DFT results

compound & space group & system & lab value & theory & result \\
\hline
copper & - & (001) in-plane biaxial strain of -1.5% & unstrained Cu (Fm-3m): plasma energy = 9.3 eV (optical constants), plasma energy = 9.3 eV (bulk), plasma energy = 8.8 eV (Drude fit to optical data) & DFT-r2SCAN & electronic DOS in a window of about ±0.2 eV centered on the Fermi energy 0.283 states/eV per atom; average Fermi velocity 11.44 10⁵ m/s; directionally averaged bare plasma frequency 9.321 eV; in-plane Drude plasma frequency 9.310 eV; c-axis unscreened plasma energy 9.343 eV; mean ρ_0 × λ over crystal directions 6.504 10⁻¹⁶ Ω m² \\
TiCd & P4/nmm & (001) in-plane biaxial strain of +3%, no out-of-plane cell relaxation & - & vdW-DF-C09 & electronic DOS in a window of about ±0.2 eV centered on the Fermi energy 0.709 states/eV per atom; average Fermi velocity 3.132 10⁵ m/s; ⟨σ_∥⟩ (tension positive) 5.994 GPa \\